Q: What does GGA-PBEsol give for BaCdIn<sub>3</sub> in I-4m2 (uniaxially strained by -1% along [100]) (remark: without LO-TO splitting)?
A: The highest-frequency Γ mode without LO–TO splitting is 164 cm^-1.

Task: estimate the GGA-PBEsol result for rutile-type RuO<sub>2</sub>.
Answer: c-axis resistivity scaling figure of merit (ρ<sub>0λ</sub>) 11.17 10⁻¹⁶ Ω m²

Task: estimate the GGA-PBEsol result for MgPt4PdSb in P4/mmm.
Answer: lowest optical phonon frequency at Γ (imaginary shown as negative) 72.81 cm^-1, ab-plane electron-phonon resistivity at 300 K 10.99 μΩ·cm, phonon-limited resistivity along the c axis at 300 K 10.61 μΩ·cm, e-ph coupling constant 0.194 and electron MFP at 300 K 15.86 nm

Experimentally, unstrained Bi3S3O2 (I4/mmm) has a volume of 20.31 Å³/atom (diffraction).
Task: estimate the r2SCAN+D3(BJ) result for Bi3S3O2 in I4/mmm (+3% uniaxial strain along [100]).
Answer: mean atomic volume 20.7 Å³/atom

Q: What does HSEsol give for V3Mo3Si2 in R32?
A: The density of electronic states g(E) within roughly 0.2 eV on either side of the Fermi level is 0.272 states/eV per atom.

Task: estimate the EAM (force field) result for Pd2AgAu in P2/m.
Answer: VRH shear modulus G 39.28 GPa, isotropic Young's modulus in the Voigt–Reuss–Hill (VRH) scheme 109.2 GPa, Poisson's ratio (Voigt–Reuss–Hill average) 0.390, longitudinal acoustic velocity (polycrystalline average) 3.990 km s⁻¹, aggregate shear-wave velocity V<sub>S</sub> 1.695 km s⁻¹ and Debye temperature from elastic wave velocities 227.7 K

Q: What does GGA-PBEsol give for Cu<sub>2</sub>ZnSiSSe<sub>3</sub> in Cm (-0.8% equibiaxial strain in (001))?
A: The strain-induced change in total energy is 0.713 meV/atom and the mean in-plane stress σ<sub>∥</sub> (positive = tensile) is -0.724 GPa.

Task: estimate the HSEsol result for MgAuPtAl in F-43m (on the lattice of MgRhPtAl).
Answer: calculated band gap 0.00 eV

Task: estimate the HSE result for CsK<sub>2</sub>Cu<sub>3</sub>As<sub>2</sub> in R-3m (remark: doubtful).
Answer: electron effective mass m* 0.37 m0

Task: estimate the HSE result for thortveitite-type Cd<sub>2</sub>V<sub>2</sub>O<sub>7</sub>.
Answer: calculated band gap 3.93 eV

Task: estimate the HSE result for BaMnWO<sub>6</sub> in P312 (uniaxially strained by -1% along [11-20]).
Answer: cell length c 5.755 angstrom, mass density 6.085 g/cm3, nearest-neighbor distance averaged over all atoms 1.980 angstrom, shortest Ba–neighbor distance in the first coordination shell 2.683 angstrom, distance from barium to the furthest atom in its first coordination sphere 2.691 angstrom and average transverse strain 0.351 %

Q: What does DFT-LDA give for ordered K<sub>0.5</sub>Na<sub>0.5</sub>ZrO<sub>3</sub> in Cm?
A: The ΔH<sub>f</sub> is -2.92 eV/atom.